formula	symmetry	system	experiment	theory	remark	result
MgLaScO4	I4mm	-	-	DFT (PBE)	-	cell volume per atom 12.6 A^3/atom
Y2CdSe4	Fd-3m	pressurized to 1.5 GPa	-	DFT (PBEsol)	-	computed energy gap 0.47 eV
NiAuSi4	P4/mmm	at 1.5 GPa	-	r2SCAN meta-GGA	doubtful	density of states within about 0.2 eV of the Fermi energy 0.347 states/eV per atom
KLaZr2O6	Amm2	pressurized to 4 GPa	-	DFT (PBE)	-	lattice parameter along the a axis 8.320 Å; unit-cell edge length b 5.803 Å; cell parameter along the c axis 5.842 Å; crystallographic density Dx 5.375 g cm⁻³; mean nearest-neighbor separation 2.187 Å; mean Zr-site bond distance (CN = 6) 2.081 Å
NiFeAlO4	Imma	-	-	PBE+U	-	cell volume per atom 10.4 A^3/atom
HfNi6Ge3Si3	P-6m2	-2.25% biaxial strain in the (0001) plane, other dimensions held	-	PET-MAD-S 1.6 (machine-learned potential)	-	ΔE vs. the undeformed cell 14.90 meV per atom; average in-plane normal stress (+ tensile, − compressive) -8.995 GPa
CsBe3CoF9	P-6c2	-	-	PBE+U	-	cell volume per atom 14.6 A^3/atom
ZrTi3O8	C2/m	(001) biaxial strain, ε = -2%	-	GFN1-xTB (tight binding)	-	computed energy gap 1.50 eV
chalcopyrite BeGeP2	-	-	-	DFT (PBEsol)	-	lowest q = 0 optical phonon frequency ν_opt (minus sign if imaginary) 131.1 cm⁻¹
Ge3Si	C2/m	-3% biaxial strain in the (001) plane	-	PET-MAD-S 1.6 (machine-learned potential)	without LO-TO splitting	highest phonon wavenumber at q = 0 (without LO–TO splitting) 494 cm⁻¹
CoMoSi4	Cmme	-	-	DFT (PBE)	-	crystallographic density Dx 5.735 g cm⁻³; mean nearest-neighbor separation 2.447 Å; lattice parameter along the a axis 4.523 Å; unit-cell edge length b 7.727 Å; cell parameter along the c axis 8.855 Å; mean Co-site bond distance (CN = 10) 2.559 Å
SiO2	Ima2	-2.4% biaxial strain in the (001) plane	unstrained SiO2 (P3221): volume = 12.56 Å³/atom (diffraction)	PET-MAD-S 1.6+D3(BJ) (machine-learned potential)	-	cell volume per atom 16.7 A^3/atom
CaCuO2	P4/mmm	-	-	DFT (PBEsol)	-	formation energy -1.88 eV/atom
GaAlN2	P3m1	-	-	RPBE	-	computed energy gap 2.64 eV
CsHg4As3	P4/mmm	-	-	DFT (PBE)	-	density of states within about 0.2 eV of the Fermi energy 0.366 states/eV per atom
Zr2CN	P4/mmm	lattice parameters set to Nb2CN values	-	LAK	doubtful	mean Fermi velocity ⟨vF⟩ 9.407 10⁵ m/s